MACE-MPA-0 (machine-learned potential) run on monoclinic Ca2RuAu3O6 (calcium ruthenium gold oxide) (C2/m) finished: volume = 15 Å³/atom
optPBE-vdW run on cubic intermetallic Ag3Ga (Pm-3m) finished: volume = 18 Å³/atom
DFT (r2SCAN) run on tetragonal intermetallic V2Cu5Pd (P-4m2) finished: volume = 12 Å³/atom
PET-OMAD-S (machine-learned potential) run on tetragonal PbSn2ZnTe4 (lead tin zinc telluride) (P4mm), external pressure of 8 GPa finished: volume = 26 Å³/atom
optB88-vdW run on orthorhombic Cd3ZnSTeSe2 (Amm2) finished: volume = 29 Å³/atom
r2SCAN+D3(BJ)-ATM run on tetragonal TaW2SiMo2 (I4/mmm) finished: volume = 15 Å³/atom
r2SCAN+D3(BJ) run on trigonal Zr2Pt2Se5Te3 (P3m1) finished: volume = 25 Å³/atom
DFT (PBEsol) run on trigonal Sr3MgFe2O9 (strontium magnesium iron oxide) (P-3m1), (0001) biaxial strain, ε = -3% finished: volume = 11 Å³/atom
PET-OMAD-S (machine-learned potential) run on monoclinic intermetallic Nb3VAu2 (Pm) finished: volume = 16 Å³/atom
PET-OMat-S (machine-learned potential) run on AuAgS4 (P2/c), +3% biaxial strain in the (001) plane finished: volume = 23 Å³/atom
MACE-MPA-0 (machine-learned potential) run on orthorhombic Al4CO4 (Cmc2_1), +1% axial strain in the [100] direction finished: volume = 13 Å³/atom [measured: unstrained Al4CO4 (Cmc21): volume = 12.46 Å³/atom (diffraction)]
r2SCAN-L run on tetragonal Li2LaYS4 (lithium lanthanum yttrium sulfide) (I-4m2) finished: volume = 22 Å³/atom
hybrid DFT (HSE06) run on tetragonal intermetallic InGa2 (I4/mmm), (001) biaxial strain, ε = +3% (remark: doubtful: the k-mesh, or the interpolation on it, may be too coarse) finished: volume = 22 Å³/atom
DFT (PBEsol) run on NiPt (P2/m), +3% uniaxial strain along [001] finished: volume = 13 Å³/atom
PET-OMAD-S (machine-learned potential) run on MgCdHg2Se4 (P3m1) finished: volume = 28 Å³/atom
hybrid DFT (HSE06) run on monoclinic intermetallic Co3NiAl2 (Cm) (remark: doubtful) finished: volume = 12 Å³/atom
DFT (r2SCAN) run on tetragonal Sr2Pd3ZnGe4 (strontium palladium zinc germanide) (P-4m2), -1% axial strain in the [001] direction finished: volume = 20 Å³/atom
DFT-LDA run on tetragonal intermetallic TaTi4W5 (P4/mmm) finished: volume = 15 Å³/atom
hybrid DFT (HSE06) run on tetragonal intermetallic TaCu4Al3 (P4/mmm) finished: volume = 14 Å³/atom
MACE-MPA-0 (machine-learned potential) run on Ti3GaN2 (P63/mmc) finished: volume = 12 Å³/atom
MACE-MPA-0 (machine-learned potential) run on Mg2Cd2ZnS5 (Cm) finished: volume = 24 Å³/atom
DFT (r2SCAN) run on tetragonal Sr3Sc2O7 (strontium scandium oxide) (I4/mmm) finished: volume = 15 Å³/atom
r2SCAN+D3(BJ) run on hexagonal Kr (P6_3/mmc) finished: volume = 46 Å³/atom
HSE06+D3 run on monoclinic LuInCl6 (lutetium indium chloride) (C2/m) finished: volume = 29 Å³/atom